Q: What does LDA give for a neutral In-on-Al antisite in In3AlN4 in Pmn21 (32-atom cell, from the pure elements) (remark: doubtful: it includes the strain energy of another functional's geometry)?
A: The energy of formation is 2.48 eV.

Q: What does HSE06 give for a (110)-oriented GaRu$_{5}$Ti$_{4}$ surface in P4/mmm (d$_{slab}$ = 6.5 Å)?
A: The theoretical bandgap is 0.00 eV.

Q: What does rev-vdW-DF2 give for As$_{3}$Sc$_{4}$Te in Cmmm?
A: The density of electronic states g(E) within roughly 0.4 eV on either side of the Fermi level is 0.314 states/eV per atom.

Task: estimate the HSE06 result for Se substituting for S (4-fold site) in AgAlS2 in P3m1 (5.56% Se).
Answer: theoretical maximum bandgap in the neighbourhood of the Fermi energy 2.736 eV and theoretical energy of the lowest unoccupied state relative to the highest occupied state 2.736 eV
In the lab, undoped AgAlS2 (I-42d) shows a band gap of 3.13 eV (single crystal, room-temperature gap).

Q: What does PBEsol give for SSe$_{3}$Sn$_{2}$Sr$_{2}$ in Cm?
A: The cell volume per atom is 27.8 Å³/atom.

Task: estimate the optPBE-vdW result for substitutional niobium on the aluminum site in silver aluminate in P6$_{3}$/mmc (1 out of 8).
Answer: energy of substitution 3.10 eV

Q: What does HSE06 give for BeHg$_{3}$S$_{2}$Te$_{2}$ in Amm2 (remark: doubtful: it includes the strain energy of another functional's geometry)?
A: The enthalpy of mixing ΔH$_{mix}$ from the Amm2 end members BeHg$_{3}$Te$_{4}$ and BeHg$_{3}$S$_{4}$ is 58.94 meV atom⁻¹.

Q: What does PBEsol give for substitutional tin on the gallium site (site 2 of 2) in Al$_{2}$B$_{3}$Ga$_{3}$P$_{8}$ in P222 (1 out of 6)?
A: The energy of substitution is 1.65 eV.

Task: estimate the PBEsol result for a (010)-oriented Pt$_{5}$Ta surface in Cmmm (d$_{slab}$ = 5.9 Å).
Answer: density of electronic states g(E) within roughly 0.2 eV on either side of the Fermi level 0.695 states/eV per atom

Task: estimate the PBEsol result for Ag$_{6}$Au$_{8}$Pt in R$\bar{3}$.
Answer: density of electronic states g(E) within roughly 0.4 eV on either side of the Fermi level 0.281 states/eV per atom

Task: estimate the PBEsol+SOC result for a (110)-oriented AlFeRuTa surface in F$\bar{4}$3m (d$_{slab}$ = 4.2 Å).
Answer: magnetization M 0.23 Bohr magnetons per atom

Task: estimate the PBEsol result for the (10-10) surface of Fe7Co2 in P-3m1 (3.4 Å film).
Answer: mean nearest-neighbor separation 2.264 Å, height difference between the highest and lowest nuclei in the film 2.381 Å and shortest interatomic distance 2.173 Å

Q: What does PET-OMat-S (machine-learned potential) give for C$_{6}$MoNb$_{2}$W$_{3}$ in Pmm2?
A: The bulk elastic modulus is 334 GPa.

Task: estimate the r2SCAN result for the (110) surface of Fe3Co2 in P4/mmm (7.9 Å film).
Answer: density of electronic states g(E) within roughly 0.2 eV on either side of the Fermi level 0.514 states/eV per atom, DOS spin polarization near E$_{F}$ -50.85 % and highest spin magnetic moment among all atomic sites 3.144 Bohr magnetons

Task: estimate the LDA result for a neutral iodine-site vacancy (next to 3 Sr) in a sheet of CaI$_{6}$Sr$_{2}$ (supercell size: 45 atoms, reference: pure elements) (remark: doubtful: it includes the strain energy of another functional's geometry).
Answer: energy of formation 4.76 eV

Q: What does MACE-MPA-0 (machine-learned potential) give for Na$_{2}$O$_{4}$RbRe in I$\bar{4}$?
A: The elastic tensor component C$_{44}$ is 15.54 GPa, the ω$_{max}$(Γ) of the simulation cell is 804.9 1/cm, the ν (Hill average) is 0.310, the longitudinal wave velocity of the polycrystalline aggregate is 3.557 km s⁻¹, the transverse wave speed c$_{T}$ in a polycrystalline solid is 1.865 km s⁻¹ and the elastic Debye temperature θ$_{D}$ is 240.1 K.

Task: estimate the r2SCAN result for a (100)-oriented Ag$_{2}$S$_{3}$Sb surface in Imm2 (d$_{slab}$ = 9.2 Å).
Answer: theoretical min. direct gap 1.315 eV

Task: estimate the MACE-MPA-0 (machine-learned potential) result for CuAl2-type CuIn$_{2}$.
Answer: enthalpy of formation 0.00 eV/atom

Task: estimate the MS-PBEl result for BaCrCuS$_{2}$Te in P2$_{1}$/m.
Answer: highest spin magnetic moment among all atomic sites 3.111 Bohr magnetons

Q: What does PBEsol give for a (100)-oriented ordered Mg$_{0.5}$Cd$_{0.5}$S surface in P$\bar{4}$m2 (d$_{slab}$ = 10.2 Å)?
A: The theoretical min. direct gap is 2.135 eV.

Task: estimate the HSE06 result for KNa2LaCl6 in R3.
Answer: theoretical maximum bandgap in the neighbourhood of the Fermi energy 6.778 eV and theoretical energy of the lowest unoccupied state relative to the highest occupied state 6.778 eV

Task: estimate the EAM (force field) result for CoCu$_{2}$Pt$_{2}$ in R3m (remark: without LO-TO splitting).
Answer: highest-frequency Γ mode without LO–TO splitting 267 1/cm

Task: estimate the WC result for a neutral scandium-site vacancy in L12 scandium trialuminide (32-atom supercell).
Answer: density of electronic states g(E) within roughly 0.4 eV on either side of the Fermi level 0.353 states/eV per atom

Q: What does r2SCAN give for a neutral carbon interstitial in CScTeY in P6$_{3}$mc (32-atom supercell)?
A: The density of electronic states g(E) within roughly 0.4 eV on either side of the Fermi level is 0.231 states/eV per atom.